Crystal  Symmetry  Case  Method  Remark  Result  measured
InTi2  Cmcm  -  r²SCAN+SOC  -  density of states within about 0.2 eV of the Fermi level 0.857 states/eV per atom  -
MoHfSe3Te  P3m1  -  r²SCAN+rVV10+SOC  -  density of states within about 0.2 eV of the Fermi level 0.296 states/eV per atom  -
TaNb5Fe2  I4/mmm  -  PBEsol+SOC  -  density of states within about 0.2 eV of the Fermi level 0.819 states/eV per atom; largest spin moment on one atom 1.026 μB; largest orbital moment on one atom, in size 0.040 μB  -
ordered Hf0.5Zr0.5S1.5Te0.5  P3m1  -  LDA  -  density of states within about 0.2 eV of the Fermi level 0.240 states/eV per atom  -
Al  Fm-3m  +3.38% shear strain between [001] and [110]  PBEsol  -  density of states within about 0.2 eV of the Fermi level 0.386 states/eV per atom; mean Fermi velocity 14.71 10⁵ m/s; Drude plasma energy (mean over directions) 12.39 eV; resistivity times mean free path, ρλ (mean over directions) 5.116 10⁻¹⁶ Ω m²; energy relative to the unstrained cell 3.017 meV/atom; shear stress 2.025 GPa  unstrained Al (Fm-3m): plasma energy = 14.76 eV (Drude fit to measurements, epsilon infinity taken as 1), product of resistivity and mean free path = 7.6 10⁻¹⁶ Ω m² (single crystal, by Fuchs' model, residual resistivity against thickness)
NiSn2  Pnnm  -  r2SCAN  -  density of states within about 0.2 eV of the Fermi level 0.397 states/eV per atom  -
Ga2RhMg3  Immm  -2% uniaxial strain along [100]  mTASK  -  density of states within about 0.2 eV of the Fermi level 0.407 states/eV per atom  -
Ga2AuV  P4/mmm  -  r²SCAN-L  -  density of states within about 0.2 eV of the Fermi level 0.431 states/eV per atom; mean Fermi velocity 3.903 10⁵ m/s  -
NiHf4Si  I422  -  HSE06  -  density of states within about 0.2 eV of the Fermi level 0.742 states/eV per atom  -
SrScIr4  F-43m  on the lattice of SrYIr4  PBEsol  -  density of states within about 0.2 eV of the Fermi level 0.931 states/eV per atom  -
NiRu2Hf3  P4/mmm  -  optB88-vdW  -  density of states within about 0.2 eV of the Fermi level 0.699 states/eV per atom  -
PtRh2  Immm  -  r²SCAN+D3(BJ)-ATM  -  density of states within about 0.2 eV of the Fermi level 1.540 states/eV per atom; mean Fermi velocity 4.145 10⁵ m/s; Drude plasma energy (mean over directions) 8.963 eV; resistivity times mean free path, ρλ (mean over directions) 3.447 10⁻¹⁶ Ω m²  -
ZnNi2V  P4/mmm  -  WC  -  density of states within about 0.2 eV of the Fermi level 0.635 states/eV per atom; mean Fermi velocity 3.871 10⁵ m/s  -
HfSiP2  Pm  -  HSE06  -  density of states within about 0.2 eV of the Fermi level 0.021 states/eV per atom  -
AlLaSi2  P-3m1  -  PBEsol  -  density of states within about 0.2 eV of the Fermi level 0.315 states/eV per atom  -
rutile IrO2  -  -1.2% biaxial strain in the (110) plane  PBEsol  -  density of states within about 0.2 eV of the Fermi level 0.462 states/eV per atom; Drude plasma energy (mean over directions) 3.953 eV; resistivity times mean free path, ρλ (mean over directions) 11.95 10⁻¹⁶ Ω m²; energy relative to the unstrained cell 7.296 meV/atom; mean in-plane stress, positive in tension -9.436 GPa  -
rhombohedral Sb  R-3m  -1.5% biaxial strain in the (10-10) plane  HSE12s  -  density of states within about 0.2 eV of the Fermi level 0.055 states/eV per atom; energy relative to the unstrained cell 2.766 meV/atom; mean in-plane stress, positive in tension -0.894 GPa  -
Nb2MoHfGe2  I4mm  -  OFR2  -  density of states within about 0.2 eV of the Fermi level 0.643 states/eV per atom  -
VW3N4  P3m1  -  vdW-DF2  -  density of states within about 0.2 eV of the Fermi level 0.691 states/eV per atom; spin polarisation near the Fermi level 10.44 %; largest spin moment on one atom 0.463 μB  -
RhIr3  Pm-3m  -  LDA+SOC  -  density of states within about 0.2 eV of the Fermi level 1.026 states/eV per atom  -
Ga3Ge  Fm-3m  -  WC  doubtful: the k-mesh, or the interpolation on it, may be too coarse  density of states within about 0.2 eV of the Fermi level 0.348 states/eV per atom; mean Fermi velocity 13.22 10⁵ m/s  -
SnZrNbSe6  R3  -  rVV10  -  density of states within about 0.2 eV of the Fermi level 0.347 states/eV per atom; shear modulus (Hill average) 17.82 GPa; Young's modulus (Hill average) 45.20 GPa; elastic constant C11 86.74 GPa; elastic constant C12 28.40 GPa; elastic constant C13 13.83 GPa  -
AlZr2N  R3m  -  HSE06  -  density of states within about 0.2 eV of the Fermi level 0.322 states/eV per atom; mean Fermi velocity 5.468 10⁵ m/s  -
WScCa2S3O3  P1  -  r²SCAN+D3(BJ)-ATM  doubtful: a missing or small moment may come from starting with too little spin, or none  density of states within about 0.2 eV of the Fermi level 0.297 states/eV per atom  -
HfPtS2  R-3m  -  LDA  -  density of states within about 0.2 eV of the Fermi level 0.630 states/eV per atom; mean Fermi velocity 4.220 10⁵ m/s  -
BiIn2Se  R-3m  -  LDA  -  density of states within about 0.2 eV of the Fermi level 0.392 states/eV per atom; mean Fermi velocity 9.087 10⁵ m/s; shear modulus (Hill average) 20.16 GPa; Young's modulus (Hill average) 54.20 GPa; elastic constant C11 83.34 GPa; elastic constant C12 42.25 GPa  -
In2Al2N2PAs  Pmm2  +2% biaxial strain in the (100) plane, other dimensions held  HSE06  -  density of states within about 0.2 eV of the Fermi level 0.072 states/eV per atom; energy relative to the unstrained cell 10.50 meV/atom; mean in-plane stress, positive in tension 4.553 GPa  -
Al3CuY2  Cm  -  PBEsol  -  density of states within about 0.2 eV of the Fermi level 0.668 states/eV per atom; shear modulus (Hill average) 53.59 GPa; Young's modulus (Hill average) 132.2 GPa; Drude plasma energy (mean over directions) 3.203 eV; resistivity times mean free path, ρλ (mean over directions) 17.78 10⁻¹⁶ Ω m²; Poisson's ratio (Hill average) 0.233  -
InGaPBi  P2221  -  r2SCAN  -  density of states within about 0.2 eV of the Fermi level 0.030 states/eV per atom  -
GaTiSc2  P4/mmm  -  PBEsol  -  density of states within about 0.2 eV of the Fermi level 0.962 states/eV per atom; mean Fermi velocity 2.832 10⁵ m/s; shear modulus (Hill average) 48.85 GPa; Young's modulus (Hill average) 122.9 GPa; elastic constant C11 144.8 GPa; elastic constant C12 31.56 GPa  -
B2 PdCu  Pm-3m  -  LDA  doubtful: the average over energy may be far from the value at the Fermi level itself, and can even change the other way  density of states within about 0.2 eV of the Fermi level 0.980 states/eV per atom  -
AgB  R-3m  -  HSE06  -  density of states within about 0.2 eV of the Fermi level 0.203 states/eV per atom  -